Calculated properties

PtKRbF6 (P312, no. 149)
functional: DD-RSH-CAM
calculated minimum direct energy gap: 10.38 eV

InTlS2 (R3m, no. 160)
functional: MGGAC
calculated minimum direct energy gap: 2.131 eV
experiment: InTlS2 (layered, C2/c): smallest direct gap 2.58 eV (10 K, absorption and reflection spectroscopy)

YNa2SbTe4 (P2/m, no. 10), on the lattice of Na2LaSbTe4
functional: WC
calculated minimum direct energy gap: 1.024 eV

tetragonal SiS2, +2.25% shear strain between [110] and [001]
functional: HSE12
calculated minimum direct energy gap: 4.652 eV